Calculated properties

formula, symmetry, system, measured, method, remark, result
MoAl5, R-3c, -, -, r²SCAN+SOC, -, computed band gap 0.0 eV
ZnGa3N4, P-43m, -, -, HSE06, -, computed band gap 0.0 eV
InAsO4, Cmcm, on the lattice of InVO4, -, r2SCAN, -, computed E_g (direct) 2.338 eV
HgMn3Se3Te, P3m1, -, -, optB88-vdW+SOC, not the ground state, net magnetic moment μ 1.9 μB/atom
ordered Zr0.5Ti0.5Si, Pmn2_1, -, -, PBEsol, -, ρ(300 K) 21 μΩ·cm
ordered SrCdSi0.5Ge0.5, P4mm, at the lattice parameters of Sr2Mg2SiGe, -, HISS, -, computed band gap 0.0 eV
aluminum nitride, F-43m, uniaxial strain ∥ [110]: -3%, "AlN (F-43m): smallest direct gap 5.93 eV (film, spectroscopic ellipsometry)", GW (G0W0@HSE06), -, computed E_g (direct) 6.429 eV
TaSi, Pnma, +0.5% uniaxial strain along [001], -, r2SCAN, -, volume per atom 15 Å3/atom
SrAl2S2Se2, Cccm, -, -, r²SCAN+D4, -, ΔH_f -1.6 eV/atom
ordered BaS0.2Se0.8, Immm, -, -, OFR2, doubtful, electron band mass 0.42 m₀
CaAg3Si2, Cmmm, -, -, LDA, -, ΔH_f -0.2 eV/atom
ordered Cd0.25Zn0.5Hg0.25S0.25Te0.75, Amm2, -, -, PBEsol, -, transverse wave speed c_T in a polycrystalline solid 1.710 km s⁻¹; elastic-constant Debye temperature T_D 187.0 K
LaRh3Al2, P6/mmm, -, -, HSE12s+SOC, -, density of electronic states g(E) within roughly 0.2 eV on either side of the Fermi level 0.443 states/eV per atom
Ag2Te3Mo3O16, C2, -, band gap 2.85 eV, GW (G0W0@r²SCAN), -, computed band gap 3.5 eV
Sr4Zr3PbO12, P-1, -, -, mBEEF, -, electron band mass 0.47 m₀
GeSiC, P3m1, pressurized to 12 GPa, -, HSE06, -, computed band gap 0.0 eV
VMn2Al, Fm-3m, -, "ordered moment 1.5 μB (L21, for Mn, 298 K, neutron powder diffraction)", LDA (VWN), doubtful, density of electronic states g(E) within roughly 0.2 eV on either side of the Fermi level 0.908 states/eV per atom; average Fermi velocity 1.746 10⁵ m/s; spin polarization P close to the Fermi level -88.92 %; maximum site-projected spin moment 1.542 Bohr magnetons
TaAl2W6Ti3, Imm2, -, -, PBEsol, -, longitudinal sound speed in the polycrystalline material 4.818 km s⁻¹; transverse wave speed c_T in a polycrystalline solid 2.403 km s⁻¹; elastic-constant Debye temperature T_D 320.5 K
MgScSe2, P4/mmm, -, -, PBEsol, -, incompressibility 74 GPa
Y2AlGaO4S2, I4mm, -, -, WC, -, hole effective mass m_h* harmonically averaged over directions 0.736 m₀; energy relative to the composition-weighted average of YAlO2S and YGaO2S in their P4mm forms 3.598 meV per atom
Rb2LuScS4, P-3m1, -, -, r²SCAN+D3(BJ), -, ΔH_f -2.2 eV/atom
Au2AgIn2Sn, P-4m2, "-2.25% biaxial strain in the (001) plane, other dimensions held", -, r2SCAN, -, ⟨d_NN⟩ 2.781 Å; shortest bond length from Sn to its first coordination sphere 2.778 Å; maximum first-shell Sn–neighbour separation r_max 2.778 Å
ordered Ga0.5Al0.5P0.75As0.25, P3m1, -, -, r2SCAN, -, volume per atom 21 Å3/atom
ordered In0.5Al0.25Ga0.25Se, I-42m, -, -, r2SCAN, doubtful: the gap is so narrow that the bands may be crossed or inverted, computed band gap 0.0 eV